According to r2SCAN+rVV10, C2HO2Cl3 in P21/c has a volume of 17 Å³ per atom. As measured, it has a volume of 17.98 Å³/atom (105 K, diffraction).

According to DFT (r2SCAN), Co2NiPd8 in C2/m has a volume of 14 Å³ per atom.

At the DFT (r2SCAN) level, AgPdRhO4 in Imma shows a volume of 12 Å³ per atom.

At the DFT (r2SCAN) level, AlLa4Zn in C2/m shows a volume of 31 Å³ per atom.

According to DFT (r2SCAN), Ca2MgRh2Sn3 in Cm has a volume of 22 Å³ per atom.

At the DFT (r2SCAN) level, Zr4MnZn3 in P4/mmm shows a volume of 18 Å³ per atom.

According to DFT (r2SCAN), B4PdY in I4/mmm has a volume of 11 Å³ per atom.

According to DFT (r2SCAN), Ga4Ni2Zn in R-3m has a volume of 16 Å³ per atom.

According to DFT (r2SCAN), CeO8PbSr4 in P2/m has a volume of 16 Å³ per atom.

At the r2SCAN+rVV10 level, Br8Na2OsTl in P2/m shows a volume of 29 Å³ per atom.

At the r2SCAN+rVV10 level, Bi2CaGa in P4/nmm shows a volume of 28 Å³ per atom.

At the r2SCAN+U level, Ba2InUO6 in I4/m shows a volume of 16 Å³ per atom.

At the r2SCAN+rVV10 level, Cl5Cs3I2Sr2 in I4/mmm shows a volume of 40 Å³ per atom.

At the r2SCAN+U level, BrCaMnO2 in C2/m shows a volume of 17 Å³ per atom.

According to DFT (r2SCAN), Ir4Ni4Rh3 in Immm has a volume of 13 Å³ per atom.

At the DFT (r2SCAN) level, NaNb13O33 in C2/m shows a volume of 14 Å³ per atom.

At the DFT (r2SCAN) level, Al2CrFe5 in I4/mmm shows a volume of 13 Å³ per atom.

At the r2SCAN+rVV10 level, BiLa5Sb4 in Immm shows a volume of 35 Å³ per atom.

At the DFT (r2SCAN) level, Mg2Cu4Al3 in Cmce shows a volume of 15 Å³ per atom.

At the r2SCAN+rVV10 level, C11H13ClF3N3O4S3 in Cc shows a volume of 11 Å³ per atom.

At the r2SCAN+U+rVV10 level, CaCl4Mn in P2/m shows a volume of 25 Å³ per atom.

According to r2SCAN+rVV10, Cl6Na3Pr in R3 has a volume of 26 Å³ per atom.

According to DFT (r2SCAN), BiTiZr in I4/mmm has a volume of 22 Å³ per atom.

At the DFT (r2SCAN) level, Hf2OZr2 in P4/mmm shows a volume of 18 Å³ per atom.